Computed values

- Mg3ZnO4 (space group R-3m): HSEsol calculated smallest direct gap 5.110 eV
- ordered Sn0.25Ge0.125Si0.625 (space group #35): r²SCAN volume 23.7 Å³/atom
- MgSn (space group #166): r2SCAN+SOC calculated band gap 0.00 eV
- cubic titanium disulfide: PET-OMAD-S+D3(BJ) (machine-learned potential) (remark: without LO-TO splitting) top optical phonon 387 cm-1
- tin selenide (space group #131): PET-OMat-S (machine-learned potential) elastic constant C44 4.28 GPa, Poisson's ratio (Hill average) 0.395, longitudinal speed of sound in a polycrystal 2.791 km/s, transverse speed of sound in a polycrystal 1.163 km/s, elastic Debye temperature 124.4 K; vs experimental value: SnSe (Pnma): transverse speed of sound = 1.25 km/s (ultrasonic pulse echo), Debye temperature = 189 K (polycrystal, calorimetric, T^3 term of the low-temperature heat capacity); SnSe (α, Pnma): Poisson's ratio = 0.22, longitudinal speed of sound = 2717 m/s, or 2.717 km/s
- lead hafnate (space group #140): SevenNet-l3i5 (machine-learned potential) energy relative to the Imma structure 4.32 meV/atom
- W2CrMoO12 (space group #44): TPSS calculated band gap 0.31 eV
- Pb2SnTiO6 (space group #14): PBEsol density 8.842 g/cm³, mean distance to the nearest neighbour 2.104 Å, lattice constant a 8.044 Å, lattice constant b 5.632 Å, lattice constant c 5.613 Å, β of the conventional cell 90.31 °
- MoReP2Cl2 (space group #187): PBE+D3(BJ) volume 16.5 Å³/atom
- Na2ClBr (space group R-3m), on the lattice of Ag2ClBr: SevenNet-0 (machine-learned potential) shear modulus (Hill average) 14.38 GPa, Young's modulus (Hill average) 37.12 GPa, elastic constant C11 47.28 GPa, elastic constant C12 18.50 GPa, elastic constant C13 22.45 GPa, elastic constant C33 44.54 GPa
- Pt7Cu3 (space group #5): r²SCAN (remark: doubtful: it includes the strain energy of another functional's geometry) energy of formation -0.07 eV/atom
- ZrNb6N7 (space group #166): PBE (remark: doubtful: it includes the strain energy of another functional's geometry) energy of formation -1.30 eV/atom
- La2CoAlO6 (space group P4/mmm): CHGNet 0.3.0 (machine-learned potential) lowest optical phonon at the zone centre (negative if imaginary) 58.81 cm⁻¹
- ordered K1.5Na0.5CrO4 (space group #164), -3% axial strain along [0001] at fixed cross-section: LDA energy relative to the unstrained cell 4.561 meV/atom, uniaxial stress, positive in tension -3.589 GPa
- ordered Hf0.5Zr0.25Ti0.25S0.5Se1.5 (space group #8), -0.75% biaxial strain parallel to (100): LDA density of states within about 0.4 eV of the Fermi level 0.192 states/eV per atom
- orthorhombic germanium monosulfide: r2SCAN+rVV10 (remark: doubtful: it includes the strain energy of another functional's geometry) energy relative to the Cmcm structure -60.00 meV/atom
- GeSc2SeTe3, 2D slab: PBE (remark: doubtful) work function 4.62 eV
- Zr9Cr4Fe (space group #194): PBE net moment 0.12 μB/atom
- TaNbAsP (space group Imm2), -2.4% biaxial strain in the (010) plane: r²SCAN lattice constant a 3.295 Å, lattice constant b 3.479 Å, lattice constant c 11.32 Å, density 9.713 g/cm³, mean distance to the nearest neighbour 2.531 Å, shortest distance from Ta to its first shell of neighbours 2.492 Å
- ordered Mo0.5W0.5Te2 (space group #12): rVV10 (remark: doubtful) hole mass (harmonic mean over directions) 1.446 m_e
- VAl2 (space group #191): revPBE lowest optical phonon at the zone centre (negative if imaginary) 22.29 cm⁻¹
- CdNaAgSnSe4 (space group C2), at 2 GPa: PET-OMat-S (machine-learned potential) volume 25.9 Å³/atom
- TiTa2AlC2 (space group #156): PET-MAD-S 1.6 (machine-learned potential) volume 13.0 Å³/atom
- ordered InGa0.5Al0.5O3 (space group #146): PBE+D3(BJ) energy of formation -1.98 eV/atom
- PbZn2Se3 (space group #71), with the lattice vectors of HgZn2Se3: PBE density of states within about 0.2 eV of the Fermi level 0.166 states/eV per atom
- WCrN2 (space group #164): PBEsol (remark: doubtful) energy of formation -0.55 eV/atom
- Fe2STe, sheet, +4.8% uniaxial strain in its plane, at right angles to a shortest lattice vector, other dimensions held: BLYP (remark: doubtful) work function 4.19 eV
- Ca2OsH6 (space group #225), +2% biaxial strain parallel to (110): PBE energy relative to the unstrained cell 2.983 meV/atom, mean in-plane stress, positive in tension 2.381 GPa
- HfZrO4 (space group P-4m2), -2.25% biaxial strain in the (001) plane, other dimensions held: HSE06@PBE calculated band gap 6.37 eV
- WSn2S2Se4 (space group P3m1): HSE06 calculated band gap 0.00 eV
- KMgLaH6 (space group #156): r²SCAN hole mass (harmonic mean over directions) 1.111 m_e
- InGaAlAs3 (space group Imm2): PET-OMat-S (machine-learned potential) bulk modulus 58 GPa